{"formula": "Ga2Co2LaB", "sg": "P4/mmm, No. 123", "case": "shear strain of +1.12% between the [100] and [001] directions", "xc": "PET-OMat-S (machine-learned potential)", "energy difference ΔE with respect to the unstrained lattice [meV atom⁻¹]": 0.463, "stress in shear [GPa]": 0.853}
{"formula": "SnSb2As", "sg": "Pmm2, No. 25", "xc": "HSE", "average volume per atom [Å³ per atom]": 27.9}
{"formula": "ZnTe", "sg": "P6422, No. 181", "case": "biaxially strained by +1.2% in the (11-20) plane", "xc": "r²SCAN", "lowest optical phonon frequency at Γ (imaginary shown as negative) [cm-1]": 52.13}
{"formula": "Al3In2N4As", "sg": "R3m, No. 160", "xc": "PET-OMAD-S (machine-learned potential)", "ΔE_f [eV atom⁻¹]": -0.65}
{"formula": "VTa5", "sg": "P-3m1, No. 164", "xc": "r²SCAN", "remark": "without LO-TO splitting", "highest Γ-point phonon frequency [cm-1]": 194}
{"formula": "BaGeTe2", "sg": "R-3m, No. 166", "xc": "r²SCAN", "average volume per atom [Å³ per atom]": 35.1}
{"formula": "RuIrCaGe2", "sg": "I-4m2, No. 119", "xc": "r²SCAN", "remark": "without LO-TO splitting", "highest Γ-point phonon frequency [cm-1]": 275}
{"formula": "ZrS2", "sg": "R-3m, No. 166", "case": "biaxially strained by +1% in the (0001) plane", "xc": "GW (G0W0@r2SCAN)", "calculated VBM–CBM gap [eV]": 1.96, "expt.": "unstrained ZrS2 (1T, P-3m1): band gap 1.7 eV"}
{"formula": "C54 TiSi2", "sg": "Fddd", "case": "+0.8% biaxial strain in the (100) plane", "xc": "PET-OMat-S (machine-learned potential)", "average volume per atom [Å³ per atom]": 14.3, "expt.": "unstrained TiSi2 (Fddd): volume 14.14 Å³/atom (diffraction)"}
{"formula": "InPt2CdBa", "sg": "F222, No. 22", "xc": "HISS+SOC", "average volume per atom [Å³ per atom]": 23.9}
{"formula": "Na6SrF8", "sg": "R-3, No. 148", "case": "in the SrAg6F8 lattice", "xc": "r2SCAN+D3(BJ)", "average electronic part of the relative permittivity": 1.819, "mean long-wavelength refractive index": 1.349, "birefringence (n_e − n_o)": 0.010}
{"formula": "InY2C", "sg": "R-3m, No. 166", "xc": "r²SCAN", "average volume per atom [Å³ per atom]": 22.9}